Within GGA-PBEsol, the (11-20) face of ZnGaPS (space group R3m) (5.7 Å film) is found to have an ionization energy of 5.69 eV.
As$_2$Sb$_2$SeTe$_5$ (space group Cm) was studied in PBE+D3, where its calculated widest DOS gap near the Fermi level E$_F$ equals 0.388 eV and its calculated ε(lowest unoccupied) − ε(highest occupied) equals 0.388 eV.
A N substitutional on O in Li$_2$PdO$_2$ (space group Immm) (1 in 18) was studied in GGA-PBE, where its total spin moment per cell equals 1 Bohr magnetons and its largest on-site spin moment equals 0.368 Bohr magnetons.
A Ge substitutional on As (site 1 of 4) in Ga$_2$NAs (space group P3m1) (8.33% Ge) was studied in vdW-DF2, where its density of states within about 0.4 eV of the Fermi energy equals 0.128 states/eV per atom.
Within PET-OMAD-S (machine-learned potential), In$_2$GaSb$_3$ (space group Imm2) is found to have a G$_{VRH}$ of 22.04 GPa, a Hill Young's modulus E$_H$ of 56.79 GPa, a ν$_{VRH}$ of 0.289, a Vickers hardness (empirical model) of 3.327 GPa, a longitudinal acoustic velocity (polycrystalline average) of 3.618 km/s and a transverse sound velocity v$_t$ of the polycrystalline aggregate of 1.972 km/s.
Within GGA-PBEsol, a monoclinic Cd3SSeTe(010) slab (space group No. 8) (8.7 Å film) is found to have an ionization energy of 5.65 eV.
NaNCO (space group R3m) was studied in r2SCAN+rVV10, where its calculated band gap equals 4.90 eV.
CeAgCuGe$_2$ (space group I-4m2) was studied in GGA-PBE, where its stiffness matrix element C13 equals 66.70 GPa, its stiffness matrix element C33 equals 137.8 GPa and its stiffness matrix element C44 equals 54.67 GPa.
Within LDA, the (11-20) surface of InGaSb2 (space group P3m1) (4.5 Å film) (remark: doubtful: it includes the strain energy of another functional's geometry) is found to have a surface formation energy of 0.44 J m⁻².
Within GGA-PBEsol, Ga substituting for Pb (site 3 of 3) in Mg3Pb3S5Se (space group P3m1) (1 in 12) (remark: doubtful) is found to have a substitutional energy of 0.71 eV.
The (10-10) surface of nickeline (NiAs) (space group P63/mmc) (9.5 Å film) was studied in GGA-PBE, where its surface formation energy equals 0.80 J m⁻².
Within PBE+D3(BJ), a sheet of ZrSnSe$_4$ (space group P2/m) (3 layers) is found to have a vacuum work function of 5.83 eV.
anatase hafnia was studied in GGA-PBEsol, where its volume per atom equals 13.8 A^3/atom. In experiments on HfO2 (P21/c), the volume is 11.53 Å³/atom (diffraction).
Within r²SCAN, BaAl2 (space group Fd-3m) is found to have a density of states within about 0.4 eV of the Fermi energy of 0.464 states/eV per atom.
WN (tungsten mononitride) (space group P3m1) (under +1.2% of biaxial strain in the (0001) plane) was studied in GGA-PBE, where its lattice parameter along the a axis equals 2.906 angstrom and its cell parameter along the c axis equals 2.876 angstrom.
TaTiNb2O8 (space group Pmmm) was studied in MACE-MPA-0 (machine-learned potential), where its Debye temperature from elastic constants equals 499.6 K.